{"formula": "trigonal ZnSiN₂", "sg": "#156", "xc": "PBEsol", "volume [Å³/atom]": 10.4}
{"formula": "tetragonal HfZrGe₂O₈", "sg": "#82", "case": "(001) in-plane biaxial strain of -3%", "xc": "MACE-MPA-0 (machine-learned potential)", "volume [Å³/atom]": 10.4}
{"formula": "cubic K₂InBiI₆", "sg": "#225", "case": "pressurized to 4.5 GPa", "xc": "PET-OMAD-S (machine-learned potential)", "volume [Å³/atom]": 38.5}
{"formula": "hexagonal ordered MnSe₀.₅Te₀.₅", "sg": "#187", "xc": "PBEsol", "volume [Å³/atom]": 19.6}
{"formula": "InGa2Al3As6", "sg": "Cm", "case": "-1.5% biaxial strain in the (001) plane", "xc": "PBEsol", "volume [Å³/atom]": 23.3}
{"formula": "monoclinic NiPdMn₂Co₄O₈", "sg": "#12", "xc": "MACE-MPA-0 (machine-learned potential)", "volume [Å³/atom]": 10.9}
{"formula": "naquite (FeSi)", "case": "(111) in-plane biaxial strain of -2%", "xc": "SevenNet-l3i5 (machine-learned potential)", "volume [Å³/atom]": 10.8}
{"formula": "hexagonal GeC", "sg": "#194", "xc": "PBE+D3(BJ)", "volume [Å³/atom]": 17.6}
{"formula": "orthorhombic Gd₆Ni₂Ga", "sg": "#71", "xc": "PBE+U", "volume [Å³/atom]": 25.6}
{"formula": "hcp Cu", "case": "(112̄0) in-plane biaxial strain of +2.4%", "xc": "PET-OMat-S (machine-learned potential)", "volume [Å³/atom]": 12.1, "experimental value": "unstrained Cu (Fm-3m): volume 11.60 Å³/atom (diffraction)"}
{"formula": "rhombohedral MgZnGe₂O₆", "sg": "#146", "case": "-0.8% uniaxial strain parallel to [112̄0]", "xc": "PBEsol", "volume [Å³/atom]": 9.9}
{"formula": "trigonal TaMoSe₂Te₂", "sg": "#156", "case": "(0001) in-plane biaxial strain of -1.2%", "xc": "rev-vdW-DF2", "volume [Å³/atom]": 23.3}